body-centered cubic Mo was studied in r²SCAN, where its volume equals 15.6 Å³ per atom. As measured, it has a volume of 15.57 Å³/atom (diffraction).
Sc3In2N5 in C2/m was studied in GGA-PBE, where its volume equals 12.1 Å³ per atom.